Computed values

At the SCAN level, titanium monoarsenide [F4̄3m] shows a N(E) within ~0.2 eV of EF of 0.892 states/eV per atom and a mean carrier speed at the Fermi energy of 3.084 10⁵ m/s.
According to HSE, ordered Sn₀.₅Ge₀.₅Se [Pmn2₁] has a calculated smallest direct gap of 1.323 eV.
At the LDA level, a two-dimensional crystal of TiSeTe (in the HfSeTe lattice) shows a N(E) within ~0.2 eV of EF of 0.252 states/eV per atom.
At the PBE+U level, TbGdFe8B2 [P6/mmm] shows a heat of formation of -0.2 eV/atom.
According to GGA-PBE, ordered Sc₀.₄In₀.₂Ga₀.₄N [R3̄m] (under biaxial strain of +0.75% in the (0001) plane) has an a of 3.187 Å, a c of 38.26 Å, a volumetric mass density of 6.133 g/cm^3, an average nearest-neighbor distance ⟨dNN⟩ of 2.218 Å, a minimum first-shell distance around In of 2.329 Å and a largest In–ligand distance in the first coordination shell of 2.329 Å.
At the TASK level, K2SnCl6 [P21/c] shows a calculated smallest direct gap of 4.109 eV.
According to GGA-PBEsol, Ti₂CO₂ [I4̄m2] (ε_[100] = +2%, uniaxial) has a c of 11.63 Å, a volumetric mass density of 3.688 g/cm^3, an average nearest-neighbor distance ⟨dNN⟩ of 1.877 Å, a minimum first-shell distance around C of 2.034 Å, a largest C–ligand distance in the first coordination shell of 2.041 Å and a mean lateral strain ε_lat of -1.116 %.
According to SevenNet-l3i5 (machine-learned potential), intermetallic Fe₅Co₃Ni₂ [Cmmm] (+2% equibiaxial strain in (001), other strain components zero) has an E(ε) − E(0) of 14.04 meV atom⁻¹ and a half-trace of the in-plane stress tensor (compression negative) of 9.792 GPa.
According to r²SCAN, rock salt tin antimonide [Fm3̄m] (under biaxial strain of +1% in the (001) plane) has a N(E) within ~0.2 eV of EF of 0.415 states/eV per atom, a mean carrier speed at the Fermi energy of 13.79 10⁵ m/s, an E(ε) − E(0) of 2.615 meV atom⁻¹ and a half-trace of the in-plane stress tensor (compression negative) of 1.457 GPa.
According to optB88-vdW, 2H-tungsten(IV) selenide (ε_[11̄00] = +2%, uniaxial) (remark: doubtful) has a me* of 0.50 m₀.
At the GGA-PBE level, BaCo2As2 [I4/mmm] shows a N(E) within ~0.2 eV of EF of 0.811 states/eV per atom, a spin polarisation in the vicinity of the Fermi level of 29.56 % and a highest spin moment of any atom of 0.392 Bohr magnetons.
According to LDA, ScAl₂B₃N₆ [Amm2] has a calculated Eg of 1.7 eV.
At the GGA-PBE level, cuprite dicopper oxide shows a volume of 13 Å³/atom. Experiment gives it a volume of 12.96 Å³/atom (diffraction).
According to GGA-PBE, Cs₂Cd₃N₂Se [P6/mmm] has a volumetric mass density of 3.965 g/cm^3, an average nearest-neighbor distance ⟨dNN⟩ of 2.644 Å, an a of 6.970 Å and an average nearest-neighbor distance at the 2-coordinate Cd site of 2.012 Å.
According to HSE, SnZnSeTe [P3m1] has a calculated Eg of 0.9 eV.
At the GGA-PBEsol level, tantalum(V) oxide [Cm] (applied [001]–[010] shear of +0.75%) shows a mh* (harmonic average over directions) of 2.108 m₀, an E(ε) − E(0) of 0.131 meV atom⁻¹ and a τ of 0.461 GPa.
At the LAK level, ScInO₃ (scandium indium oxide) [R3c] (remark: doubtful: it includes the strain energy of another functional's geometry) shows a heat of formation of -2.9 eV/atom.
According to GGA-PBE, intermetallic Au₁₀SnBi [C2] has a heat of formation of 0.0 eV/atom.
At the revPBE level, intermetallic Co₂NiMn [I4/mmm] shows a N(E) within ~0.2 eV of EF of 1.394 states/eV per atom, a mean carrier speed at the Fermi energy of 2.074 10⁵ m/s, a spin polarisation in the vicinity of the Fermi level of -40.48 % and a highest spin moment of any atom of 2.976 Bohr magnetons.
At the PET-MAD-S 1.6 (machine-learned potential) level, indium sulphide [Imm2] shows a heat of formation of -0.7 eV/atom. In experiments on In2S3 (I41/amd), the formation enthalpy is -85 kcal/mol (298 K).
According to SCAN, KScSTe [Pmm2] (remark: doubtful) has a mh* (harmonic average over directions) of 0.743 m₀.
According to GGA-PBEsol, ordered CdSe₀.₆₂₅Te₀.₃₇₅ [P3m1] (-3% equibiaxial strain in (0001), other strain components zero) (remark: doubtful) has an E(ε) − E(0) of 20.80 meV atom⁻¹.
At the r²SCAN level, SbFeO3 [R3c] (spins ferromagnetic) (remark: doubtful: it includes the strain energy of another functional's geometry) shows a heat of formation of -1.3 eV/atom.
At the GGA-PBEsol level, CdInAlO₄ (cadmium indium aluminum oxide) [R3m] shows a calculated Eg of 0.9 eV.
According to GGA-PBEsol, ordered CdS₀.₂₅Se₀.₅Te₀.₂₅ [Pmm2] (ε_[010] = +2%, uniaxial) has a calculated Eg of 0.4 eV.
At the LDA level, SnSSe [Cc] (+0.8% uniaxial strain along [010]) shows a me* of 0.26 m₀.
According to GFN1-xTB (tight binding), In₆SbAs₂P₃ [P31m] (under biaxial strain of -2% in the (0001) plane) has an E(ε) − E(0) of 7.033 meV atom⁻¹ and a half-trace of the in-plane stress tensor (compression negative) of -2.027 GPa.
At the r²SCAN level, TaTiO4 [Cmmm] shows a calculated Eg of 0.0 eV.
At the GGA-PBEsol level, MoCo₃Ge₄ (molybdenum cobalt germanide) [R3] shows a net magnetic moment μ of 0.1 μ_B/atom.
At the GGA-PBEsol level, ordered In₀.₃₇₅Al₀.₆₂₅P [Cm] shows a mh* (harmonic average over directions) of 0.290 m₀.
According to GGA-PBEsol, NbSnS2 [P63/mmc] (at 3 GPa) has a N(E) within ~0.2 eV of EF of 0.300 states/eV per atom.
According to PBE+D3(BJ), In4Se3S [P3m1] (+1% uniaxial strain along [1-100], other dimensions held) has a me* of 0.07 m₀.